Calculated properties

Task: estimate the r2SCAN+rVV10 result for Rb2Hg3Se4 (space group Ibam).
Answer: formation energy -0.71 eV/atom

Q: What does r²SCAN give for rhombohedral KNbO3 (space group R3m)?
A: The formation energy is -2.79 eV/atom.
When KNbO3 (orthorhombic perovskite, Amm2) is measured, the formation enthalpy is -2.769 eV/atom (powder, 298 K, oxide melt solution calorimetry with thermochemical cycle).

Q: What does r²SCAN give for Cd30Hg6O36P (space group Cm) (without spin polarization)?
A: The formation energy is -1.07 eV/atom.

Q: What does r2SCAN+rVV10 give for PdAu7 (space group Fm-3m)?
A: The formation energy is -0.05 eV/atom.

Task: estimate the r²SCAN result for Cd24O32WZn7 (space group Cm).
Answer: formation energy -1.28 eV/atom

Q: What does r2SCAN+rVV10 give for NaUCl6 (space group C2/m)?
A: The formation energy is -2.05 eV/atom.

Task: estimate the r2SCAN+rVV10 result for CrCuP2Se6 (space group P2_1/c).
Answer: formation energy -0.34 eV/atom

Q: What does r²SCAN give for LiSe2Tb (space group R-3m)?
A: The formation energy is -1.96 eV/atom.

Q: What does r²SCAN give for Y24Al7RuO48 (space group P1)?
A: The formation energy is -3.64 eV/atom.

Task: estimate the r²SCAN result for Cd2Rh3Sn (space group Cmmm).
Answer: formation energy -0.35 eV/atom

Q: What does HSE06 give for La3Mn2O14Sb3 (space group R-3m)?
A: The formation energy is -2.37 eV/atom.

Task: estimate the r2SCAN+rVV10 result for AgTe (space group Pnma).
Answer: formation energy -0.05 eV/atom